DFT results

Task: estimate the r2SCAN meta-GGA result for MnB₄ (manganese tetraboride) (Pnnm) ([100] axis strained uniaxially by +0.75%).
Answer: average volume per atom 7.2 Å³/atom
In experiments on unstrained MnB4 (C2/m), the volume is 7.33 Å³/atom (diffraction).

Task: estimate the r2SCAN meta-GGA result for CaZnO₂ (Pmmn).
Answer: average volume per atom 11.7 Å³/atom

Task: estimate the r2SCAN meta-GGA result for rocksalt yttrium monoselenide (Fm3̄m).
Answer: average volume per atom 23.9 Å³/atom
Experimentally, it has a volume of 23.76 Å³/atom (diffraction).

Task: estimate the MACE-MPA-0 (machine-learned potential) result for Zr6AlGaP (P-6).
Answer: average volume per atom 19.8 Å³/atom

Q: What does PET-OMAD-S+D3(BJ) (machine-learned potential) give for YAuO₂ (P6₃/mmc) ([112̄0] axis strained uniaxially by +1.5%)?
A: The average volume per atom is 15.9 Å³/atom.

Task: estimate the rigid-ion Morse (force field) result for MgZnO₂ (C2/m) (+3% isotropic strain within the (001) plane).
Answer: average volume per atom 9.7 Å³/atom

Task: estimate the r2SCAN meta-GGA result for Mg₂Pd₆B (Fm3̄m).
Answer: average volume per atom 14.5 Å³/atom

Q: What does DFT (PBEsol) give for ZnHg4Se2Te3 (C2/m)?
A: The average volume per atom is 24.7 Å³/atom.

Q: What does r2SCAN+rVV10 give for TaTe2 (Pa-3)?
A: The average volume per atom is 26.6 Å³/atom.
Measurements on TaTe2 (C2/m) find a volume of 26.32 Å³/atom (diffraction).

Task: estimate the OFR2 result for TaCo (P4/mmm).
Answer: average volume per atom 13.7 Å³/atom

Q: What does DFT (PBEsol) give for Sc₂InO (R3̄m)?
A: The average volume per atom is 16.4 Å³/atom.

Task: estimate the PET-OMat-S (machine-learned potential) result for CoNiCu₄Al₄ (Cm) ([001] axis strained uniaxially by -1%).
Answer: average volume per atom 13.2 Å³/atom

Q: What does r2SCAN meta-GGA give for SrCaPd₂O₆ (Amm2) ([010] axis strained uniaxially by -0.8%)?
A: The average volume per atom is 11.7 Å³/atom.

Q: What does SevenNet-l3i5 (machine-learned potential) give for Ce₂O₂S (P3̄m1)?
A: The average volume per atom is 18.4 Å³/atom.

Q: What does r2SCAN meta-GGA give for Co₂SiGe (Cm)?
A: The average volume per atom is 12.2 Å³/atom.

Task: estimate the r2SCAN meta-GGA result for VCr₇ (I4/mmm) (6 GPa).
Answer: average volume per atom 11.3 Å³/atom